Simulation summary

We ran DFT (r2SCAN) on ordered SnS1.5Se0.5 (Imm2) and found that its unit-cell parameter a is 7.427 Å, its b is 7.527 Å, its cell parameter along the c axis is 10.55 Å, its ρ is 4.648 g/cm³ and its ⟨dNN⟩ is 2.601 Å.
We ran DFT (r2SCAN) on ordered Al0.5Ga0.5N (R3m) (-0.8% (0001) biaxial strain) and found that its unit-cell parameter a is 3.110 Å, its cell parameter along the c axis is 30.83 Å, its ρ is 4.811 g/cm³, its ⟨dNN⟩ is 1.901 Å, its shortest N nearest-neighbour distance is 1.881 Å and its longest center-to-vertex distance in the N coordination polyhedron is 1.956 Å.
When RhYTe (F-43m) is calculated with DFT (r2SCAN), the unit-cell parameter a is 6.504 Å, the ρ is 7.712 g/cm³ and the ⟨dNN⟩ is 2.816 Å.
When TlK2Cl3 (Immm) is calculated with hybrid DFT (HSE06), the unit-cell parameter a is 4.523 Å, the b is 6.399 Å, the cell parameter along the c axis is 13.61 Å, the ρ is 3.278 g/cm³, the ⟨dNN⟩ is 3.175 Å and the shortest Tl nearest-neighbour distance is 3.200 Å.
We ran DFT (r2SCAN) on CuNiRuTa (Pmmm) (-1.6% (001) biaxial strain) and found that its unit-cell parameter a is 3.445 Å, its b is 3.728 Å, its cell parameter along the c axis is 4.035 Å, its ρ is 12.95 g/cm³, its ⟨dNN⟩ is 2.538 Å and its shortest Cu nearest-neighbour distance is 2.538 Å.
When Ba2N2H (C2/c) (-2% (001) biaxial strain) is calculated with DFT (r2SCAN), the unit-cell parameter a is 13.89 Å, the b is 4.165 Å, the cell parameter along the c axis is 7.194 Å, the ρ is 4.979 g/cm³, the ⟨dNN⟩ is 2.102 Å and the shortest N nearest-neighbour distance is 1.278 Å.
As measured, unstrained ZnTe (F-43m) has a = 6.101 Å (powder, X-ray diffraction) and a density of 5.636 g/cm³ (300 K). When ZnTe (under uniaxial strain of +1% in the [111] direction) is calculated with DFT (r2SCAN), the unit-cell parameter a is 6.125 Å, the ρ is 5.578 g/cm³, the ⟨dNN⟩ is 2.650 Å, the shortest Te nearest-neighbour distance is 2.650 Å, the longest center-to-vertex distance in the Te coordination polyhedron is 2.660 Å and the mean strain normal to the load axis is -0.218 %.
We ran DFT (r2SCAN) on Pb4S2SeTe (P4mm) and found that its unit-cell parameter a is 4.365 Å, its cell parameter along the c axis is 12.58 Å, its ρ is 7.616 g/cm³ and its ⟨dNN⟩ is 2.905 Å.